half-Heusler HfCoSb (F-43m): theory against experiment

Lattice thermal conductivity at 300 K
- calculated, DFT (r2SCAN): 22 W/(m K)
- calculated, Boltzmann equation in r2SCAN: 22.3 W/(m K)
- calculated, Boltzmann equation in the hybrid HSE06, by the Boltzmann equation in HSE06: 23.39 W/(m K)
- measured: 17 W/(m K) (thermal conductivity, 300 K)
- measured: 14.5 W/(m K) (thermal conductivity, polycrystal, 300 K, laser flash)
- measured: 11.9 W/(m K) (thermal conductivity, less the electrons' share)

Debye temperature
- calculated, DFT (r2SCAN): 364 K
- measured: 340 K (polycrystal, from elastic constants, from speeds of sound)

Longitudinal speed of sound
- calculated, DFT (r2SCAN): 5.03 km/s
- measured: 4.703 km/s (half-Heusler, ceramic)
- measured: 4.743 km/s

Young's modulus
- calculated, rVV10: 197 GPa
- calculated, HSEsol: 251 GPa
- calculated, RPBE: 197 GPa
- calculated, hybrid DFT (HSE06): 237 GPa
- calculated, DFT (PBEsol): 226 GPa
- calculated, PBE+U: 207 GPa
- calculated, DFT (LDA): 237 GPa
- calculated, DFT (r2SCAN): 229 GPa
- calculated, PBE0: 240 GPa
- calculated, revPBE: 199 GPa
- calculated, BLYP: 177 GPa
- calculated, revPBE+D3: 234 GPa
- calculated, BEEF-vdW: 202 GPa
- calculated, DFT (PBE): 207 GPa
- measured: 192 GPa (half-Heusler, polycrystal, spark plasma sintered, PEM)

Lattice constant a
- calculated, DFT (PBE): 6.071 Å
- calculated, optB88-vdW: 6.059 Å
- calculated, vdW-DF2: 6.213 Å
- calculated, hybrid DFT (HSE06): 6.008 Å
- calculated, DFT (LDA): 5.941 Å
- calculated, vdW-DF3-opt2: 6.025 Å
- calculated, LAK: 6.109 Å
- calculated, HSE06+D3: 5.926 Å
- calculated, PBE0: 6.007 Å
- calculated, DFT (r2SCAN): 6.021 Å
- calculated, rVV10: 6.11 Å
- calculated, revPBE+D3: 5.984 Å
- calculated, DFT (PBEsol): 5.994 Å
- calculated, optB86b-vdW: 6.025 Å
- measured: 6.04 Å

Transverse speed of sound
- calculated, DFT (r2SCAN): 2.9 km/s
- measured: 2.709 km/s (half-Heusler, ceramic)
- measured: 2.721 km/s